Calculated properties

crystal  symmetry  system  experimental value  theory  remark  result
delta-GaSe  P63mc  -  volume 24.41 Å³/atom (diffraction)  PBE+D3(BJ)  -  average volume per atom 24.6 Å³ per atom
HgZnTe2  P-4m2  neutral Zn vacancy, 32-atom cell, from the pure elements  -  PBE+D3  doubtful: it includes the strain energy of another functional's geometry  formation energy E_f 1.26 eV
B2 NiAl  #221  -  volume 11.96 Å³/atom (diffraction)  DFT-PBE  -  average volume per atom 12.1 Å³ per atom
CsTlTiF6  #156  -  -  SCAN  doubtful: it includes the strain energy of another functional's geometry  mixing enthalpy with respect to P-3m1 Tl2TiF6 and P-3m1 Cs2TiF6 9.001 meV/atom
RuO2  #136  fluorine dopant on an oxygen site (F_{O}), site fraction 1/16  -  DFT-PBE  doubtful: the average over energy may be far from the value at the Fermi level itself, and can even change the other way  average DOS within approximately ±0.4 eV of the Fermi level 0.622 states/eV per atom
Al3PAs2  P3m1  (11-20) surface, 5.9 Å film  -  DFT-PBEsol  -  E_vac − E_CBM 5.18 eV
Ag2CuAl2  -  (001) thin film, film thickness ca. 9 Å, Miller indices {110} in the underlying tetragonal lattice, Pt substitution at the outermost Ag positions  -  DFT-PBEsol  -  work function Φ 4.70 eV
TlGaGe2Te2  #160  neutral gallium vacancy (V_{Ga}), 24-site supercell, all Δμ = 0 relative to the elemental phases  -  PET-OMat-S+D3(BJ) (machine-learned potential)  -  formation energy E_f 1.96 eV
Zr4CoAu  #97  -  -  EAM (force field)  -  elastic constant C44 33.27 GPa
ordered Cs2Hf0.5Zr0.5I3.5Br2.5  #1  -  -  PET-OMat-S+D3(BJ) (machine-learned potential)  -  average volume per atom 40.6 Å³ per atom
LiPtAl2  #225  neutral aluminum vacancy (V_{Al}), periodic cell with 32 atoms  -  DFT-r2SCAN  -  mean outward NN displacement Δr around the defect -0.242 angstrom; maximum change in position of a host atom 0.572 angstrom
SnS2  -  sheet  -  PBE0@PBE  -  theoretical band-gap energy 3.08 eV